Simulation summary

compound  symmetry  case  theory  calculated Eg (direct) [eV]  measured
BiSbI6  -  sheet  r2SCAN meta-GGA  2.721  -
hexagonal GaP  -  +0.5% uniaxial deformation along [11-20]  HSE06@PBE  2.106  GaP (P63mc): band gap = 2.19 eV (nanostructure, film, 10 K, photoluminescence excitation)
Pb5Zr3Ti2O15  R3m  +1.2% biaxial strain in the (0001) plane  DFT-LDA  2.558  -
Ba2ZrTiO6  P4/mmm  +1.5% biaxial strain in the (001) plane  HSE03  3.400  -
alpha-Si3N4  P31c  +3% biaxial strain in the (0001) plane  GFN1-xTB (tight binding)  4.605  unstrained Si3N4 (P31c): optical gap = 5.6 eV (powder, diffuse reflectance edge)
rhombohedral Al4GaAs5  No. 160  -0.5% biaxial strain parallel to (11-20)  DFT-LDA  1.156  -
AgAsF4  Cmmm  on the lattice of AgSbF4  HSE06@PBE  3.514  -
orthorhombic Zr2CaBaO6  No. 25  using the BaSrZr2O6 cell parameters  HSE06@PBE  5.454  -
monoclinic Ag2KCs3As2  No. 6  -  RPBE  1.030  -
half-Heusler NiLuSb  No. 216  -  GGA-PBEsol  1.224  -
wurtzite AlSb  P63mc  -  GGA-PBEsol  0.957  AlSb (zincblende, F-43m): smallest direct gap = 2.2 eV (300 K)
BiAgCl4  -  two-dimensional structure  HSE06 hybrid DFT  2.973  -
argutite (GeO2)  -  -  GW (G₀W₀@PBE)  3.631  band gap = 4.68 eV (rutile, 10 K, optical absorption)
2H-InCuO2  -  -  AM05  0.746  -
Ba2ZrSnO6  P4/mmm  +2.4% biaxial strain in the (001) plane, other dimensions held  HSE06@PBE  3.919  unstrained BaZr0.5Sn0.5O3 (alloy, Pm-3m): band gap = 4.2 eV (UV-vis diffuse reflectance at room temperature)
monoclinic AlB3N3P  No. 8  -  PBE+D3(BJ)  1.398  -
monoclinic AlGa3N4  No. 6  -  GW (G₀W₀@PBEsol)  3.698  AlGa3N4 (alloy, P63mc): band gap = 3.95 eV (film, 106 nm, 300 K, spectroscopic ellipsometry)
wurtzite BAs  -  -  TASK  2.562  BAs (zinc blende, F-43m): smallest direct gap = 4.12 eV (300 K, spectroscopic ellipsometry)
Bi2MgSe4  -  two-dimensional structure, using the MgIn2Se4 cell parameters  WC  0.861  -
GeSiS2Se2  C2  +0.5% uniaxial strain along [001]  HSE06@PBE  2.670  -
InGaZnO4  R3m  -1% uniaxial strain along [11-20]  PBE+D3(BJ)  1.331  unstrained InGaZnO4 (R-3m): band gap = 3.27 eV (powder, optical gap)
tetragonal MgKCsS2  No. 115  -  GGA-PBEsol  2.261  -
hexagonal Sr3PBi  No. 187  -  HSE06@PBE  0.541  -
monoclinic PbTeO3  No. 11  -1% uniaxial deformation along [010]  r2SCAN meta-GGA  2.826  -
orthorhombic SnTi2Ba3O9  No. 25  +1.6% uniaxial deformation along [100]  HSE06 hybrid DFT  3.792  -
tetragonal NbAsO5  No. 129  using the NbPO5 cell parameters  HSE06@PBE  6.005  -
cubic TiBaO3  No. 221  -  GGA-PBE  1.946  band gap = 3.41 eV (thermal gap from high-temperature equilibrium conductivity (above 600 C), conductivity minimum vs PO2)
CaO  -  at 12 GPa  GGA-PBE  3.968  CaO (NaCl structure, Fm-3m) at ambient pressure: smallest direct gap = 6.88 eV (2 K, at X)
rhombohedral AlInO3  No. 161  +1% biaxial strain parallel to (11-20)  HSE06@PBE  3.970  -
monoclinic Zr2N2O  No. 12  -  GGA-PBE  2.083  -
InGaAl2N4  P-6m2  -  DFT-LDA  1.738  -
trigonal HfSiC2  No. 156  -  r2SCAN meta-GGA  1.529  -